r²SCAN run on CdSiBr6 (space group R-3, no. 148) (remark: without LO-TO splitting) finished: highest phonon wavenumber at q = 0 (without LO–TO splitting) = 297 cm^-1
r2SCAN+SOC run on InGaTe (space group P3m1, no. 156), -2% uniaxial strain along [0001] finished: N(E) within ~0.2 eV of E_F = 0.295 states/eV per atom, average Fermi velocity = 7.733 10⁵ m/s, E(ε) − E(0) = 1.033 meV/atom, uniaxial stress (tension positive) = -0.482 GPa
HSE06 run on BeTe (space group F-43m, no. 216), -2.25% uniaxial strain along [110], other dimensions held finished: computed bandgap energy = 2.5 eV; vs expt.: unstrained BeTe (F-43m): band gap 2.8 eV (indirect)
r²SCAN run on YInO3 (space group Cm, no. 8) finished: static ε_r = 20; vs expt.: YInO3 (P63cm): static permittivity 10 (295 K, impedance spectroscopy)
PET-OMat-S (machine-learned potential) run on MgCdSnS3 (space group P3m1, no. 156), +1% biaxial strain in the (11-20) plane (remark: without LO-TO splitting) finished: highest phonon wavenumber at q = 0 (without LO–TO splitting) = 276 cm^-1
PET-MAD-S 1.6 (machine-learned potential) run on Cd2AgZn (space group P4mm, no. 99) (remark: doubtful: it relaxed to a cell whose proportions differ from the given one's by over 8%) finished: compression modulus = 69 GPa
r²SCAN run on Sr5Te4Se (space group C2/m) finished: ΔH_f = -2.1 eV atom⁻¹
PET-OMAD-S (machine-learned potential) run on ScGaAlN3 (space group P-3m1) finished: compression modulus = 225 GPa
r²SCAN run on wurtzite CdSe (space group P63mc), at 4 GPa finished: V/N = 27 Å3/atom; vs expt.: CdSe (P63mc) at ambient pressure: volume 28.05 Å³/atom (diffraction)
HISS run on Ti5Sn (space group Cmmm) finished: computed bandgap energy = 0.0 eV
HSE06 run on Fr2KYI6 (space group Fm-3m, no. 225) (remark: doubtful: it includes the strain energy of another functional's geometry) finished: ΔH_f = -1.7 eV atom⁻¹
r²SCAN run on K2ZnF4 (space group I4/mmm) finished: ΔH_f = -2.9 eV atom⁻¹
LDA run on RbPbIrH6 (space group P3m1) finished: computed bandgap energy = 1.8 eV
GGA-PBEsol run on KNa3S2 (space group P-4m2) finished: static ε_r = 8
GGA-PBEsol run on Sr2Mn2SnGe (space group Imma, no. 74) (remark: not the ground state; doubtful: the cell and its end members may not have kept one structure) finished: mixing energy relative to SrMnSn and SrMnGe in the P4/nmm structure = 29.77 meV/atom
GGA-PBEsol run on hexagonal MgB2 finished: a = 3.062 Å, unit cell dimension c = 3.504 Å, theoretical density = 2.681 g/cm³, avg. NN distance r_NN = 2.008 Å, mean nearest-neighbour (NN) distance of magnesium for a coordination number of 12 = 2.489 Å; vs expt.: a = 3.083, c = 3.521 Å (AlB2 type), density 2.57 g/cm³